According to PBEsol, ZrMoSi2 (space group R-3m) has a cell volume per atom of 17 Å3/atom.

In the lab, Hf (P63/mmc) shows a volume of 22.35 Å³/atom (diffraction). According to r2SCAN, alpha-Hf has a cell volume per atom of 22 Å3/atom.

At the PBEsol level, Li1 Na1 S1 (space group F-43m) shows a cell volume per atom of 19 Å3/atom.

Experimentally, BN (F-43m) at ambient pressure has a volume of 5.91 Å³/atom (diffraction). At the PBE+D3 level, cubic BN (at 4 GPa) shows a cell volume per atom of 6 Å3/atom.

Experiment gives Mo1 P1 (P-6m2) at ambient pressure a volume of 14.35 Å³/atom (diffraction). According to SevenNet-0 (machine-learned potential), Mo1 P1 (space group P-6m2) (at 4 GPa) has a cell volume per atom of 14 Å3/atom.

In the lab, Cs1 F6 Sb1 (R-3) shows a volume of 18.62 Å³/atom (diffraction). According to SevenNet-0+D3(BJ) (machine-learned potential), Cs1 F6 Sb1 (space group R-3) has a cell volume per atom of 18 Å3/atom.

When BaSnO3 (Pm-3m) at ambient pressure is measured, the volume is 13.87 Å³/atom (diffraction). At the r2SCAN+D3(BJ) level, cubic BaSnO$_{3}$ (space group Pm-3m) (at 5 GPa) shows a cell volume per atom of 14 Å3/atom.

As measured, ZrO2 (P21/c) has a volume of 11.88 Å³/atom (diffraction). According to rigid-ion Morse (force field), monoclinic ZrO2 (space group P21/c) has a cell volume per atom of 12 Å3/atom.

When unstrained BaS (Fm-3m) is measured, the volume is 32.58 Å³/atom (diffraction). According to PET-OMat-S+D3(BJ) (machine-learned potential), rocksalt BaS (space group Fm-3m) (-1.5% (111) biaxial strain) has a cell volume per atom of 32 Å3/atom.

As measured, ScAg (Pm-3m) has a volume of 19.86 Å³/atom (diffraction). At the r2SCAN level, CsCl-type ScAg shows a cell volume per atom of 20 Å3/atom.

As measured, LiI (Fm-3m) has a volume of 27.00 Å³/atom (diffraction). At the PET-OMat-S (machine-learned potential) level, LiI (space group Cmcm) (remark: doubtful: it relaxed to a cell whose proportions differ from the given one's by over 8%) shows a cell volume per atom of 34 Å3/atom.

According to PBE, Mg3ZnO4 (space group I4/mmm) has a cell volume per atom of 10 Å3/atom.